shandite-type Ni3Sn2S2 in R-3m, +2.4% uniaxial strain along [0001], other dimensions held
functional: PBEsol
⟨dNN⟩: 2.328 Å
shortest Sn–neighbor distance in the first coordination shell: 2.712 Å
longest Sn–X distance (X = first-shell neighbor): 2.941 Å

B3N2P in I-4m2, +2% biaxial strain in the (100) plane
functional: PBEsol
longitudinal wave velocity of the polycrystalline aggregate: 13.16 km s⁻¹
speed of sound (shear waves, polycrystal): 8.606 km s⁻¹
θD from elastic constants: 1412 K

CHfMoO in P3m1, trigonal
functional: PBEsol
bulk modulus B: 265 GPa

Mg3PbSe4 in P-43m, on the lattice of Mg3HgSe4
functional: PBEsol
calculated bandgap energy: 1.2 eV

Mo2PSb in P-6m2, hexagonal
functional: PBEsol
elastic constant C13: 158.6 GPa
elastic constant C33: 375.8 GPa
elastic constant C44: 153.9 GPa
ħω_p (directional average): 4.961 eV
bare in-plane plasma frequency ωp,ab: 4.558 eV
free-carrier plasma energy in the c direction: 5.683 eV

lutecium in P63/mmc, hexagonal, (0001) biaxial strain, ε = +1%
functional: PBE
V/N: 29 Å3/atom
measured: unstrained Lu (P63/mmc): volume 29.69 Å³/atom (diffraction)

half-Heusler BiMgNi
functional: r2SCAN
V/N: 20 Å3/atom

Ag2In in R-3m
functional: PBE
remark: doubtful: it includes the strain energy of another functional's geometry
E_f: 0.1 eV per atom